NiCoGe<sub>4</sub> in P4/nmm was studied in r2SCAN, where its N(E) within ~0.4 eV of E<sub>F</sub> equals 0.366 states/eV per atom.

Within r2SCAN, Ti3Ta3Al2C4 in P-3m1 is found to have a crystal density of 8.427 g/cm3, a mean NN distance of 2.260 Å, an a-axis length of 3.095 Å, a lattice parameter c of 18.73 Å and a mean distance between the Ta site and its first-shell neighbors of 2.190 Å.

Within PBE+U, Cd<sub>2</sub>Co<sub>9</sub>Gd in R-3m is found to have a net magnetization of 0.5 μ_B/atom.

Within PBEsol, cubic perovskite AlYO<sub>3</sub> is found to have a bulk modulus B of 216 GPa. In the lab, AlYO3 (GdFeO3-type perovskite, Pnma) shows a bulk modulus of 192 GPa (isothermal, from high-pressure compression).

tetrataenite (FeNi) (biaxial ε<sub>∥</sub> = +2%, (001) plane) was studied in PBEsol (remark: without LO-TO splitting), where its top zone-centre optical mode equals 298 1/cm.

CoCuLi<sub>4</sub>O<sub>4</sub> in P2/m (biaxial ε<sub>∥</sub> = +0.5%, (001) plane) was studied in PBE, where its atomic volume equals 10 Å³ per atom.

SnC<sub>7</sub> in P-43m was studied in GW (G0W0 from PBE), where its calculated VBM–CBM gap equals 2.4 eV.

Within PET-OMat-S (machine-learned potential), AlGa<sub>2</sub>P<sub>2</sub>Sb in P3m1 is found to have a lowest optical-branch frequency at the BZ center (negative for an imaginary mode) of 53.34 1/cm.

Within HSE06@PBE, a sheet of Sb<sub>2</sub>S<sub>3</sub> (strained +0.75% along both in-plane axes) is found to have a VBM depth below vacuum of 5.7 eV.

Within PBEsol, SnAg<sub>3</sub> in Pm-3m is found to have a crystal density of 10.10 g/cm3, a mean NN distance of 2.952 Å, an a-axis length of 4.175 Å and an average distance from the Sn site to its 12 nearest neighbors of 2.952 Å. Experimentally, SnAg3 (Cu3Ti type (oP8), Pmmn) has a density of 9.93 g/cm³.

Hg4Se3S in P-43m was studied in PET-MAD-S 1.6+D3(BJ) (machine-learned potential), where its atomic volume equals 28 Å³ per atom.

Within PBEsol, TlRbH2 in P4/mmm (on the lattice of CsRbH2) is found to have a mean NN distance of 3.124 Å and an average distance from the Tl site to its 8 nearest neighbors of 3.108 Å.

Within LDA, Co<sub>2</sub>VGe in Fm-3m (in the VCo<sub>2</sub>Si lattice) is found to have a net magnetization of 0.5 μ_B/atom.

Within PBE+D3(BJ), MoWS<sub>2</sub>Se<sub>2</sub> in P3m1 (biaxial ε<sub>∥</sub> = -1.2%, (0001) plane) is found to have an a-axis length of 3.176 Å, a lattice parameter c of 24.94 Å, a crystal density of 7.649 g/cm3, a mean NN distance of 2.451 Å, a shortest Mo–neighbor distance in the first coordination shell of 2.397 Å and a maximum first-shell Mo–neighbour separation r<sub>max</sub> of 2.517 Å.

ZnPbSe<sub>2</sub> in R-3m (in the PbZnS<sub>2</sub> lattice) was studied in PBE, where its mean NN distance equals 2.705 Å and its average distance from the Se site to its 6 nearest neighbors equals 2.788 Å.

Within PBE, ZrNbGe2Si2 in C2 is found to have an atomic volume of 17 Å³ per atom.

LuY<sub>3</sub>O<sub>6</sub> in R3 was studied in SevenNet-0 (machine-learned potential), where its atomic volume equals 15 Å³ per atom.

Within r2SCAN+rVV10, beta-Ge<sub>3</sub>N<sub>4</sub> is found to have a conduction-band effective mass of 0.26 m₀.

Within LDA, TiCo<sub>6</sub>SiGe<sub>5</sub> in P6mm is found to have a net magnetization of 0.0 μ_B/atom.

Zr2AlC MAX phase in P63/mmc (-0.5% uniaxial strain along [0001]) was studied in r2SCAN, where its atomic volume equals 17 Å³ per atom.

Zr3N2O3 in Cmc21 was studied in r2SCAN, where its a-axis length equals 3.967 Å, its cell parameter along the b axis equals 10.75 Å, its lattice parameter c equals 10.80 Å, its crystal density equals 5.044 g/cm3 and its mean NN distance equals 2.079 Å.

Within PBEsol+D4, Te-I is found to have a Voigt–Reuss–Hill shear modulus of 27.74 GPa, an E<sub>Hill</sub> of 68.69 GPa, a c<sub>11</sub> of 65.58 GPa, a c<sub>12</sub> of 15.26 GPa, a c<sub>13</sub> of 40.25 GPa and a c<sub>33</sub> of 100.8 GPa. In the lab, it shows a shear modulus of 16 GPa (trigonal), a Young's modulus of 41 GPa, a C11 of 32.57 GPa (single crystal), a C12 of 9 GPa (single crystal, 293 K, ultrasonic), a C13 of 25 GPa (single crystal, 295 K, sound velocity) and a C33 of 72.2 GPa (trigonal, single crystal).

Within PBE, NiScP in Pnma is found to have an atomic volume of 14 Å³ per atom.

γ-CuI in F-43m was studied in AM05, where its reciprocal of the direction-averaged inverse hole effective mass equals 0.400 m₀. In experiments on it, the hole mass is 1.4 m_e (γ).